{"compound": "Hg2TeBr3", "space_group": "P21/c", "system": "neutral Li interstitial, 24-atom cell", "method": "PBEsol+D3(BJ)", "calculated largest eigenvalue gap in the neighborhood of the Fermi level [eV]": 1.253, "calculated E_LUMO − E_HOMO [eV]": 0.168, "experiment": "undoped Hg2TeBr3 (P21/c): band gap = 2.03 eV (optical absorption edge)"}
{"compound": "WSTe", "space_group": "#187", "system": "neutral S(W) defect (next to 6 S), cell size N_atoms = 24", "method": "r²SCAN+D3(BJ)", "average nearest-neighbor outward relaxation at the defect site [Å]": 0.077, "largest displacement of a host atom [Å]": 0.094}
{"compound": "BiCu2La3O8", "space_group": "#99", "system": "Co(Cu) defect (site 1 of 2), 1 of 4 replaced", "method": "SCAN+rVV10", "density of states within about 0.4 eV of the Fermi energy [states/eV per atom]": 0.128, "largest local spin magnetic moment μ_spin [μB]": 2.275}
{"compound": "Sc2AsSe", "space_group": "R-3m", "system": "(11-20) surface, 9.5 Å film", "method": "DFT-PBEsol", "WF [eV]": 3.47}